Computed values

| Compound | Symmetry | System | experiment | Method | Remark | Result |
|---|---|---|---|---|---|---|
| ordered LiSn0.5Ge0.5S2 | I-42m, no. 121 | - | - | PBEsol | - | electron effective mass 0.28 m_e |
| Cs2MoOF5 | I4mm, no. 107 | - | - | LDA | - | largest local magnetic moment (spin contribution) 0.816 Bohr magnetons |
| WSe3 | Pm-3m | - | - | HSE06 | - | atomic volume 29.2 Å3/atom |
| 4H-SnS2 | P63mc, no. 186 | +1.5% (0001) biaxial strain | - | r2SCAN+D3(BJ) | - | lattice strain perpendicular to the (0001) planes -1.130 % |
| Sr3AsClBr2 | P4/mmm, no. 123 | - | - | HSE06 | without LO-TO splitting | highest phonon wavenumber at q = 0 (without LO–TO splitting) 163 cm⁻¹ |
| HfGe | Fm-3m, no. 225 | - | - | PET-OMAD-S (machine-learned potential) | - | GH 60.73 GPa; isotropic Young's modulus in the Voigt–Reuss–Hill (VRH) scheme 156.2 GPa; elastic stiffness coefficient c11 306.1 GPa; elastic stiffness coefficient c12 29.07 GPa; elastic stiffness coefficient c44 32.35 GPa; isotropic Poisson ratio (VRH) 0.286 |
| YHfAg4 | Cmmm, no. 65 | - | - | SCAN | - | atomic volume 19.3 Å3/atom |
| ordered RbMg0.5Cd0.5As | P-4m2, no. 115 | - | - | PET-OMAD-S (machine-learned potential) | - | E_form -0.54 eV/atom |
| B4AlSb3As2 | Imm2, no. 44 | uniaxial strain ε = +1.5% along [001] | - | HSE06 | - | computed band gap 0.00 eV |
| SrTaPt | P4/nmm | - | - | PBEsol | - | average DOS within approximately ±0.2 eV of the Fermi level 0.763 states/eV per atom; GH 32.00 GPa; isotropic Young's modulus in the Voigt–Reuss–Hill (VRH) scheme 84.25 GPa; elastic stiffness coefficient c11 163.7 GPa; elastic stiffness coefficient c12 55.51 GPa; elastic stiffness coefficient c13 49.13 GPa |
| Zr3Ti3Sn2Si | P-62m, no. 189 | - | - | PET-OMAD-S (machine-learned potential) | - | B0 108 GPa |
| diamond-cubic Ge | Fd-3m | at 2 GPa | Ge (Fd-3m) at ambient pressure: volume 22.64 Å³/atom (298 K, diffraction) | MS1 | - | atomic volume 22.3 Å3/atom |